Computed values

1. ordered Y$_{2}$Si$_{0.5}$Ge$_{0.5}$Se (Cmmm), on the lattice of Y4SiGeTe2: r²SCAN density of states within about 0.2 eV of the Fermi energy 0.185 states/eV per atom
2. Ti$_{6}$Ga$_{2}$S (Fm$\bar{3}$m): MACE-MPA-0 (machine-learned potential) (remark: without LO-TO splitting) maximum zone-center phonon frequency (no LO-TO splitting) 441 1/cm
3. Mo$_{5}$Ni$_{2}$ (C2/m): r²SCAN a-axis length 12.45 Å, lattice parameter b 2.601 Å, c-axis length 6.732 Å, volumetric mass density 9.901 g/cm³, average distance from each atom to its closest neighbor 2.590 Å, angle between the a and c axes of the conventional cell 113.2 degrees
4. wurtzite MnS, at 0.5 GPa: r²SCAN (remark: not the ground state) mean atomic volume 22.4 Å3/atom; vs measured: MnS (F-43m) at ambient pressure: volume = 21.95 Å³/atom (diffraction)